Calculated properties

- α-V$_2$O$_5$ in Pmmn, P-for-O substitution (2-fold site), P doping level: 10%: r2SCAN unit cell dimension a 3.580 angstrom, b 12.69 angstrom, ⟨d⟩ from the doped site to its 2 NNs 2.344 angstrom, relative change in volume per atom 5.981 %
- WUB$_4$ in Cmmm, Sr-for-U substitution, 1-in-4 replacement: PBEsol unit cell dimension a 7.349 angstrom, b 9.400 angstrom, length of lattice vector c 3.625 angstrom, ⟨d⟩ from the doped site to its 18 NNs 2.841 angstrom, relative change in volume per atom 1.881 %
- DyBa$_2$SbO$_6$ in Fm$\bar{3}$m: PBEsol unit cell dimension a 8.415 angstrom, density 7.301 g cm⁻³, avg. NN distance r$_{NN}$ 2.216 angstrom, mean separation ⟨d⟩ between oxygen and its 2 closest neighbors 2.104 angstrom; vs experiment: a = 8.425 Å (neutron powder diffraction), density 7.259 g/cm³ (cubic)
- L21 AlCo$_2$Ti, Sc-for-Ti substitution, 1-in-8 replacement: r2SCAN unit cell dimension a 5.814 angstrom, ⟨d⟩ from the doped site to its 8 NNs 2.573 angstrom, relative change in volume per atom 0.788 %
- Ga5Al2As7 in Imm2, Si substituting for Ga (site 3 of 3), 1 in 10: r2SCAN unit cell dimension a 4.053 angstrom, b 28.05 angstrom, length of lattice vector c 5.630 angstrom, ⟨d⟩ from the doped site to its 4 NNs 2.402 angstrom, relative change in volume per atom 0.310 %
- MoBi$_2$O$_6$ in P4$_2$/mnm, Sn-for-Bi substitution, Sn doping level: 25%: r2SCAN unit cell dimension a 4.959 angstrom, length of lattice vector c 10.22 angstrom, ⟨d⟩ from the doped site to its 6 NNs 2.095 angstrom, relative change in volume per atom -3.590 %
- CdI2-type SiS$_2$, Cd-for-Si substitution, 1-in-9 replacement: r²SCAN+rVV10 unit cell dimension a 3.315 angstrom, length of lattice vector c 5.914 angstrom, ⟨d⟩ from the doped site to its 6 NNs 2.532 angstrom, relative change in volume per atom 2.455 %
- Ni$_4$CaO$_8$ in R$\bar{3}$m, Sn-for-Ni substitution (site 1 of 2), 1-in-8 replacement: PBEsol unit cell dimension a 5.781 angstrom, length of lattice vector c 16.50 angstrom, ⟨d⟩ from the doped site to its 6 NNs 2.047 angstrom, relative change in volume per atom 3.888 %